Calculated properties

At the WC level, ZrTaW$_{2}$Si$_{8}$ (No. 21) shows an electronic DOS in a window of about ±0.4 eV centered on the Fermi energy of 0.340 states/eV per atom.

At the DFT-PBEsol level, CoCuTe4 (P21/c) (-1.5% biaxial strain in the (001) plane) shows an electronic DOS in a window of about ±0.4 eV centered on the Fermi energy of 0.412 states/eV per atom, an energy relative to the unstrained structure of 5.720 meV per atom and a ⟨σ$_{∥}$⟩ (tension positive) of -2.770 GPa.

According to PW91, YMn6Sn6 (P6/mmm) (-1.2% uniaxial strain along [0001]) has an electronic DOS in a window of about ±0.4 eV centered on the Fermi energy of 0.592 states/eV per atom, an electron spin polarization in an energy window around E$_{F}$ of -17.07 % and a largest atomic spin magnetic moment of 2.286 Bohr magnetons. When unstrained YMn6Sn6 (P6/mmm) is measured, the ordered moment is 2.26 μB (single crystal, for Mn, 3 K, saturation magnetization per Mn).

At the DFT-PBE level, NbW$_{3}$S$_{8}$ (No. 25) (uniaxial strain ε = +2.4% along [001]) shows an electronic DOS in a window of about ±0.4 eV centered on the Fermi energy of 0.223 states/eV per atom.